crystal & symmetry & method & result & lab value \\
\hline
CaAu$_2$Si$_2$ & I4/mmm, #139 & DFT-r2SCAN & formation enthalpy -0.51 eV/atom & - \\
LiAlSi$_2$O$_6$ & I$\bar{4}$, #82 & r²SCAN+D4 & formation enthalpy -3.02 eV/atom & LiAlSi2O6 (α-spodumene, C2/c): formation enthalpy -729.4 kcal/mol \\
Rb2PdTeO5 & P21/m & DFT-PBE & computed minimum vertical gap between the valence and conduction bands 1.81 eV & - \\
europium oxychloride & R$\bar{3}$m, #166 & r²SCAN+rVV10 & V/N 20.1 Å³ per atom & EuOCl (P4/nmm): volume 17.54 Å³/atom (diffraction) \\
LuAgOSe & P4/nmm, #129 & r²SCAN+D4 & formation enthalpy -2.11 eV/atom & - \\
RbTlLuF$_5$ & C222$_1$, #20 & DFT-PBE & net spin moment 0.00 μB/atom & - \\
Rb$_2$PdF$_6$ & Fm$\bar{3}$m, #225 & DFT-HSE06 & computed minimum vertical gap between the valence and conduction bands 4.78 eV; mass density 3.91 g cm⁻³; energy above the lowest-energy combination of other phases -111 meV atom⁻¹ & - \\
cubic perovskite rubidium cadmium fluoride & - & PBE0 & net spin moment 0.00 μB/atom & - \\
Rb3TaMn2As4 & Cm & r²SCAN+rVV10 & energy above the lowest-energy combination of other phases 93 meV atom⁻¹ & - \\
La$_4$Fe$_3$O$_{12}$ & P$\bar{1}$, #2 & r²SCAN+U & mass density 6.37 g cm⁻³; energy above the lowest-energy combination of other phases 50 meV atom⁻¹ & - \\
LuNiP & F$\bar{4}$3m, #216 & DFT-r2SCAN & net spin moment 0.00 μB/atom & - \\
NaTc2As2 & I4/mmm & DFT-r2SCAN & formation enthalpy -0.26 eV/atom & - \\